DFT results

compound & space group & system & theory & remark & result & experimental value \\
\hline
Cd2F6Zn & Immm & at 6 GPa & PBE & - & electron effective mass 0.38 m_0 & - \\
InNPb2 & P63/mmc & - & LDA+SOC & - & mean density of states in a window of roughly ±0.2 eV centred on EF 0.466 states/eV per atom & - \\
WVSe4 & P-6m2 & - & rev-vdW-DF2 & - & heat of formation -0.63 eV per atom & - \\
C2HfNb & P4/mmm & - & MACE-MPA-0 (machine-learned potential) & - & G_VRH 197.0 GPa; E_VRH 485.1 GPa; elastic tensor component C11 564.7 GPa; elastic tensor component C12 212.7 GPa; elastic tensor component C13 132.6 GPa; elastic tensor component C33 622.6 GPa & - \\
wurtzite CdSe & P63mc & - & PBE+SOC & - & volume per atom 29.7 Å3/atom & volume = 28.05 Å³/atom (diffraction) \\
Al3GaN4 & Pm & - & PBE0@PBE & - & calculated Eg^dir 5.366 eV & Al0.75Ga0.25N (alloy, wurtzite, P63mc): band gap = 5.25 eV (film, 300 K, deep-UV photoluminescence) \\
shandite Co3S2Sn2 & - & spins ferromagnetic & PBE & - & magnetization M 0.14 Bohr magnetons per atom & Co3S2Sn2 (shandite, R-3m): saturation moment per atom = 0.13 μB \\
NiAs-type NiTe & P63/mmc & - & PBEsol & - & volumetric mass density 8.748 g/cc; mean distance to the closest neighbouring atom 2.611 Å; a 3.971 Å; length of lattice vector c 5.179 Å; average distance from the Ni site to its 8 nearest neighbors 2.622 Å & density = 8.5 g/cm³ (NiAs type, X-ray density, X-ray powder diffraction), a = 3.965 Å (NiAs type, X-ray powder diffraction) \\
W3MoSe8 & Imm2 & -3% biaxial strain in the (010) plane & PET-OMat-S+D3(BJ) (machine-learned potential) & - & volume per atom 19.1 Å3/atom & - \\
Mn2SSe & R-3m & - & MACE-MPA-0 (machine-learned potential) & not the ground state & volume per atom 18.5 Å3/atom & - \\
In2SSe & - & isolated sheet & r2SCAN & - & ionization energy 5.83 eV & - \\
Al3GaO6 & R32 & R32 order with 50% unlike pairs & SCAN & doubtful: it includes the strain energy of another functional's geometry & heat of formation -3.07 eV per atom & - \\
WMo3Te8 & P-6m2 & - & LDA & - & electron effective mass 0.53 m_0 & - \\
γ-CuI & F-43m & +1% biaxial strain in the (111) plane & rSCAN & - & calculated E_gap 1.47 eV & unstrained CuI (F-43m): band gap = 2.95 eV \\
AgBi2 & R-3m & - & r2SCAN+rVV10 & - & volume per atom 26.6 Å3/atom & - \\
CdPbSSe & Pmm2 & - & LDA & - & wavenumber of the lowest-lying optical phonon at the Brillouin zone centre (negative if imaginary) 26.15 1/cm & - \\
C15 ScAl2 & Fd-3m & -0.75% uniaxial strain along [111] & PBE & - & volume per atom 18.1 Å3/atom & - \\
Ge3Hf3N8 & Pm & - & TPSS & doubtful & directionally averaged hole effective mass (harmonic mean) 2.226 m_0 & - \\
ZrW2TiSi4 & Pmm2 & - & LDA & - & heat of formation -0.32 eV per atom & - \\
MoS3SeW & - & isolated sheet, -1.6% uniaxial strain in its plane, at right angles to a shortest lattice vector & r2SCAN & - & a 3.231 Å; unit cell dimension b 5.478 Å; mean distance to the closest neighbouring atom 2.414 Å; thickness excluding van der Waals radii 3.277 Å; shortest bond length from Mo to its first coordination sphere 2.403 Å; longest Mo bond length in the first coordination shell 2.521 Å & - \\
TaNb3O8 & Cmmm & - & PBE & - & a 7.013 Å; unit cell dimension b 7.022 Å; length of lattice vector c 5.841 Å; volumetric mass density 6.786 g/cc; mean distance to the closest neighbouring atom 2.029 Å & - \\
MoS2Se2W & Cm & +1% biaxial strain in the (100) plane & PBE+D3(BJ) & - & longest Mo bond length in the first coordination shell 2.536 Å; lattice strain Δd/d0 of the (100) planes -0.367 % & - \\
AgCuS & Cmcm & +1.5% biaxial strain in the (100) plane & PET-MAD-S 1.6 (machine-learned potential) & - & E_strain 0.950 meV/atom; average in-plane normal stress (+ tensile, − compressive) 0.444 GPa & - \\
HfS6Sn2 & P-3m1 & -3% biaxial strain in the (0001) plane, other dimensions held & r2SCAN+D3(BJ) & - & mean distance to the closest neighbouring atom 2.527 Å; shortest bond length from Hf to its first coordination sphere 2.514 Å; longest Hf bond length in the first coordination shell 2.514 Å & - \\